crystal & symmetry & case & expt. & method & computed bandgap [eV] \\
\hline
Fe$_{2}$NiTe$_{2}$ & #72 & 2D slab, 2 layers & - & DFT (LDA) & 0.00 \\
Cu$_{2}$Pt$_{2}$Y (100) surface & #139 & 5.6 Å film & - & hybrid DFT (HSE06) & 0.00 \\
In$_{2}$N$_{4}$ScY & #11 & - & - & HISS & 2.88 \\
AsHf$_{4}$Ni$_{2}$P & #2 & - & - & hybrid DFT (HSE06) & 0.00 \\
Ge$_{3}$Si$_{2}$ (001) surface & #141 & 13.9 Å film, hydrogen-capped & Si0.4Ge0.6 (alloy, amorphous): optical gap 1.41 eV (film, hydrogenated alloy) & hybrid DFT (HSE06) & 1.56 \\
ZrPt4Hg4 & I4/mmm & - & - & DFT-PBEsol & 0.00 \\
LaSeF & P63/mmc & (11-20) surface, 4.2 Å film & bulk LaSeF (P63/mmc): band gap 2.81 eV (powder, diffuse reflectance) & hybrid DFT (HSE06) & 2.75 \\
Co$_{3}$Ni$_{2}$Pd (11-20) surface & #156 & 3.8 Å film & - & hybrid DFT (HSE06) & 0.00 \\
TlCuS & P4/nmm & sheet, 2 layers & - & GW (G₀W₀@PBEsol) & 0.86 \\
N$_{2}$YZr (110) surface & #123 & 4.7 Å film & - & DFT (r2SCAN) & 0.00 \\
CoInSn & #127 & - & - & hybrid DFT (HSE06) & 0.00 \\
Hf$_{4}$N$_{4}$Sc (001) surface & #87 & 9.0 Å film & - & hybrid DFT (HSE06) & 0.00 \\
HfPbPt & - & (110)-oriented film, about 11 Å thick & - & SOGGA & 0.00 \\
Hf$_{5}$Rh$_{4}$Ru (110) surface & #123 & 4.6 Å film & - & hybrid DFT (HSE06) & 0.00 \\
Cr$_{2}$Rh$_{5}$V & #139 & - & - & SOGGA11 & 0.00 \\
PdSe$_{4}$Sn & #12 & 2D slab, 2 layers & - & HISS & 1.25 \\